Calculated properties

DFT-PBEsol run on ZrMo3Si8 (space group No. 21) finished: atomic volume = 14.0 Å³/atom
PBE+U run on LiVTaO4 (space group No. 95) finished: length of lattice vector a = 6.155 Å, unit-cell edge length c = 8.727 Å
DFT (r2SCAN) run on SrBPF10 (space group P-62m) finished: computed band-gap energy = 8.13 eV
PET-OMat-S (machine-learned potential) run on MnFeC2O6 (space group R-3) (remark: without LO-TO splitting) finished: highest optical phonon frequency at Γ = 1372 1/cm
DFT-PBE run on rhodochrosite (manganese(II) carbonate) (space group No. 167), biaxial ε_∥ = -1%, (0001) plane finished: length of lattice vector a = 4.757 Å, unit-cell edge length c = 15.94 Å, D_calc = 3.666 g/cm^3, ⟨d_NN⟩ = 1.478 Å, minimum first-shell coordination distance d_min of C = 1.299 Å, longest C bond length in the first coordination shell = 1.299 Å [measured: unstrained MnCO3 (rhodochrosite, R-3c): a = 4.768, c = 15.635 Å (single crystal, X-ray diffraction); unstrained MnCO3 (rhombohedral, R-3c): density = 3.7 g/cm³ (single crystal)]
DFT-PBE run on MgPb3 (space group No. 221) finished: Fermi velocity averaged over the Fermi surface = 7.447 10⁵ m/s, Voigt–Reuss–Hill shear modulus = 10.19 GPa, aggregate Young's modulus Y (VRH) = 28.08 GPa, elastic stiffness c11 = 46.73 GPa, elastic stiffness c12 = 34.52 GPa, elastic stiffness c44 = 14.35 GPa
DFT (r2SCAN) run on TlCuSnN2 (space group No. 115) finished: enthalpy of formation = 0.68 eV/atom
PET-MAD-S 1.6 (machine-learned potential) run on antiperovskite Sr3PbO (space group No. 221) finished: atomic volume = 27.6 Å³/atom [measured: volume = 27.32 Å³/atom (diffraction)]
HSE06@PBE run on MgZn2Se3 (space group No. 44) finished: computed band-gap energy = 2.85 eV
HSE03 run on Zn2HgSeTe2 (space group No. 119) finished: computed minimum direct band gap = 0.930 eV
PET-OMAD-S (machine-learned potential) run on nickel disilicide (space group No. 225), ε = -2.4% along [001], all other strain components zero finished: frequency of the lowest Γ-point optical mode (negative values denote imaginary frequencies) = 321.9 1/cm
DFT (r2SCAN) run on Cd2LiGe (space group No. 216), 4.5 GPa finished: length of lattice vector a = 6.624 Å, D_calc = 6.956 g/cm^3, ⟨d_NN⟩ = 2.868 Å, minimum first-shell coordination distance d_min of Li = 2.868 Å, longest Li bond length in the first coordination shell = 2.868 Å, relative volume variation = -6.818 %